Simulation summary

According to DFT (r2SCAN), cubic MoBaO$_3$ has a cell volume per atom of 13 Å³/atom.
According to DFT (r2SCAN), tetragonal Ca$_5$Sb$_3$O (#140) has a cell volume per atom of 27 Å³/atom.
According to DFT (r2SCAN), orthorhombic hafnium tungsten oxide HfWO$_4$ (#65) has a cell volume per atom of 12 Å³/atom.
At the hybrid DFT (HSE06) level, orthorhombic SrNb$_2$O$_6$ (strontium metaniobate) (#60) shows a cell volume per atom of 13 Å³/atom. Measurements on SrNb2O6 (P21/c) find a volume of 13.18 Å³/atom (diffraction).
At the DFT (r2SCAN) level, rhombohedral Zr$_4$C$_3$N (#166) shows a cell volume per atom of 13 Å³/atom.
According to DFT (r2SCAN), rhombohedral dysprosium uranium nitride DyUN$_2$ (#166) has a cell volume per atom of 15 Å³/atom.
According to DFT (r2SCAN), Rh5AuGa4 (P4/mmm) has a cell volume per atom of 14 Å³/atom.
According to r2SCAN+rVV10, elpasolite-type InAgCs$_2$F$_6$ has a cell volume per atom of 18 Å³/atom.
According to DFT (r2SCAN), BaGdSb (P4/nmm) has a cell volume per atom of 36 Å³/atom.
According to DFT (r2SCAN), hexagonal hafnium iron boride HfFe$_3$B$_2$ (#191) has a cell volume per atom of 11 Å³/atom.
According to r2SCAN+U, FeTa2S6 (P1) has a cell volume per atom of 21 Å³/atom.
According to r2SCAN+rVV10, monoclinic NaCaSiO$_4$H (#4) has a cell volume per atom of 11 Å³/atom. When it is measured, the volume is 11.62 Å³/atom (diffraction).
At the DFT (r2SCAN) level, tetragonal strontium iridium silicide SrIr$_4$Si$_3$ (#123) shows a cell volume per atom of 17 Å³/atom.
According to DFT (r2SCAN), orthorhombic LiPtZn$_3$ intermetallic (#63) has a cell volume per atom of 14 Å³/atom.
According to DFT (r2SCAN), tetragonal lanthanum niobium silicide LaNbSi (#129) (no spin) has a cell volume per atom of 23 Å³/atom.
At the r2SCAN+rVV10 level, orthorhombic SrICl (#62) shows a cell volume per atom of 35 Å³/atom.
At the r2SCAN+rVV10 level, ZnAlSbTe (P3m1) shows a cell volume per atom of 29 Å³/atom.
According to DFT (r2SCAN), trigonal strontium cadmium phosphide SrCd$_2$P$_2$ (#164) has a cell volume per atom of 24 Å³/atom.
At the r2SCAN+U level, monoclinic thallium cobalt oxide TlCo$_3$O$_6$ (#12) shows a cell volume per atom of 11 Å³/atom.
According to DFT (PBEsol), orthorhombic tantalum iron germanide TaFeGe (#62) has a cell volume per atom of 14 Å³/atom.
According to DFT (r2SCAN), Mg3N2 (I4/mmm) has a cell volume per atom of 17 Å³/atom.
According to DFT (r2SCAN), orthorhombic scandium cobalt oxide Sc$_3$CoO (#63) (no spin) has a cell volume per atom of 15 Å³/atom.
At the DFT (r2SCAN) level, orthorhombic titanium niobium molybdenum boride Ti$_3$Nb$_2$MoB$_4$ (#38) shows a cell volume per atom of 12 Å³/atom.
According to hybrid DFT (HSE06), Zn2Mn3O8 (P63mc) has a cell volume per atom of 10 Å³/atom.
According to DFT (r2SCAN), tetragonal scandium titanium nitride Sc$_4$TiN$_5$ (#139) has a cell volume per atom of 11 Å³/atom.
According to r2SCAN+rVV10, monoclinic ordered Zr$_{0.5}$Ti$_{0.5}$Se$_2$ (#10) has a cell volume per atom of 24 Å³/atom. As measured, it has a volume of 23.13 Å³/atom (diffraction).
At the hybrid DFT (HSE06) level, hexagonal Ba$_4$OF$_6$ (#186) shows a cell volume per atom of 20 Å³/atom.
At the r2SCAN+D4 level, SbSiTe3 (R-3) shows a cell volume per atom of 33 Å³/atom.
At the DFT (r2SCAN) level, tetragonal calcium zirconium antimonide CaZrSb (#129) shows a cell volume per atom of 27 Å³/atom.
According to DFT (r2SCAN), tetragonal yttrium iron germanide YFe$_4$Ge$_2$ (#136) (no spin) has a cell volume per atom of 14 Å³/atom.
According to DFT (r2SCAN), wurtzite beryllium selenide has a cell volume per atom of 17 Å³/atom.
At the DFT (r2SCAN) level, hexagonal titanium vanadium silicide Ti$_3$V$_2$Si$_3$ (#193) shows a cell volume per atom of 14 Å³/atom.